First-principles data

Q: What does LDA give for the (110) surface of CoNi2Si6 (space group Immm) (12.3 Å film)?
A: The work function Φ is 5.01 eV.

Q: What does PBEsol give for the (001) surface of MnP-type IrSi (space group Pnma) (6.3 Å film)?
A: The specific surface energy is 2.42 J/m².

Q: What does PBE give for the (100) surface of InCu3O2 (space group P2) (9.1 Å film)?
A: The average nearest-neighbor distance ⟨d_NN⟩ is 1.938 angstrom and the minimum distance between any two atoms is 1.834 angstrom.

Q: What does LDA give for a (11-20)-oriented NiGe surface (space group R-3m, no. 166) (8.4 Å film)?
A: The theoretical VBM–CBM gap is 0.00 eV.

Q: What does PBE0@PBE give for a (11-20)-oriented ordered In0.5Al0.5N surface (space group P3m1, no. 156) (8.3 Å film)?
A: The E_vac − E_CBM is 3.71 eV.

Task: estimate the MACE-MPA-0 (machine-learned potential) result for a (11-20)-oriented NiSi2 surface (space group P-3m1, no. 164) (5.7 Å film).
Answer: specific surface energy 1.16 J/m²

Q: What does HSE06 give for the (0001) surface of ilmenite-type ZnTiO3 (space group R-3) (9.2 Å film)?
A: The theoretical VBM–CBM gap is 4.90 eV.
Experimentally, bulk ZnTiO3 (R-3) has a band gap of 3.06 eV.

Task: estimate the PBEsol result for a (110)-oriented MnNi4 surface (space group I4/mmm, no. 139) (6.9 Å film) (remark: doubtful).
Answer: DOS near E_F (about ±0.2 eV) 2.010 states/eV per atom

Q: What does PBE give for SiO2 (space group Pna21, no. 33)?
A: The volume per atom is 15.4 Å³ per atom.
In the lab, SiO2 (P3121) shows a volume of 12.62 Å³/atom (diffraction).

Q: What does PW91 give for a (100)-oriented C54 TiSi2 surface (3.6 Å film)?
A: The DOS near E_F (about ±0.2 eV) is 0.637 states/eV per atom.

Q: What does r2SCAN give for a Bi-for-Ge substitution in ordered Si0.5Ge0.25Sn0.25 (space group P3m1, no. 156) (1 in 9)?
A: The DOS near E_F (about ±0.4 eV) is 0.154 states/eV per atom.

Q: What does r2SCAN give for a neutral vacancy on the Al sublattice (next to 4 Sb) in Ga2Al3PSb4 (space group Cm, no. 8) (30-atom cell, from the pure elements) (remark: doubtful)?
A: The defect formation energy is 2.57 eV.